crystal & symmetry & case & expt. & method & calculated electronic band gap [eV] \\
\hline
ilmenite-type zinc metasilicate & - & - & - & PBE0@PBE & 6.71 \\
Sc$_{4}$InN$_{5}$ & C2/m, No. 12 & -1.6% (001) biaxial strain & - & GGA-PBE & 0.68 \\
InGa5P6 & P3m1 & - & - & PBE0@PBE & 2.36 \\
CdCl$_{2}$ (cadmium(II) chloride) & R$\bar{3}$m, No. 166 & - & band gap = 6.4 eV (single crystal, near-normal-incidence reflectance) & LDA+U & 2.94 \\